Calculated properties

chalcopyrite AgInS2 (I-42d), -1.5% biaxial strain in the (001) plane by DFT-HSE06 → computed band gap 1.51 eV [experimental value: unstrained AgInS2 (I-42d): band gap = 1.86 eV (300 K, polarized electroreflectance)]
InGa3AlAs2Sb3 (Cm) by PBEsol+D3(BJ) (remark: doubtful: the gap is so narrow that the bands may be crossed or inverted) → computed band gap 0.04 eV
InGaNSb (R3m) by DFT-HSE06 → computed band gap 0.00 eV
LaRhGe3 (I4mm) by DFT-HSE06 → computed band gap 0.00 eV [experimental value: band gap = 0 eV (a metal, no gap)]
Ba5V4O15 (P-3m1) by N12-SX → computed band gap 2.66 eV
Al4P3As (I-42m), ε_[001] = +2.4%, uniaxial by DD-r2SCANH → computed band gap 2.19 eV
Nb5MoCN5 (P3m1) by r2SCAN-L → computed band gap 0.00 eV
KTaF6 (R-3) by DFT-r2SCAN → computed band gap 7.26 eV
AgBC4P2N2 (Cmm2) by DD-PBE0 → computed band gap 5.51 eV
Zr2S (P-3m1) by HSE12s → computed band gap 0.00 eV
LiNiBr4 (I-4) by DFT-HSE06 (remark: not the ground state) → computed band gap 2.09 eV
BaTa2F6 (P-31m) by TM → computed band gap 0.47 eV